## VGaCGe [No. 156], under 1.5 GPa
GGA-PBEsol results
density of states within about 0.2 eV of the Fermi level: 0.617 states/eV per atom
spin polarisation near the Fermi level: -20.44 %

## fct FePt
TPSS results
density of states within about 0.2 eV of the Fermi level: 0.615 states/eV per atom
mean Fermi velocity: 5.430 10⁵ m/s
spin polarisation near the Fermi level: -37.94 %
largest spin moment on one atom: 2.901 μB
measured: ordered moment = 2.8 μB (for Fe, by neutron diffraction, on a bulk sample)

## Sn3C2Ge [No. 44]
optB88-vdW results
density of states within about 0.2 eV of the Fermi level: 0.079 states/eV per atom

## PdPtIr2Si4 [No. 6], -3.6% biaxial strain parallel to (001)
r²SCAN results
density of states within about 0.2 eV of the Fermi level: 0.133 states/eV per atom

## NbW [No. 65], constrained to the WMo lattice
GGA-PBE results
density of states within about 0.2 eV of the Fermi level: 0.571 states/eV per atom
mean Fermi velocity: 8.102 10⁵ m/s
shear modulus (Hill average): 102.3 GPa
Young's modulus (Hill average): 275.2 GPa
Poisson's ratio (Hill average): 0.344
longitudinal speed of sound in a polycrystal: 5.470 km/s

## Y3Se4, 2D slab
WC results
density of states within about 0.2 eV of the Fermi level: 0.249 states/eV per atom

## Bi2In3Ag3 [No. 25], under 4 GPa
LDA results
density of states within about 0.2 eV of the Fermi level: 0.418 states/eV per atom

## NiPd2PtSi4 [No. 6], uniaxial strain ∥ [010]: +3%
GGA-PBEsol results
density of states within about 0.2 eV of the Fermi level: 0.252 states/eV per atom
uniaxial stress, positive in tension: 3.339 GPa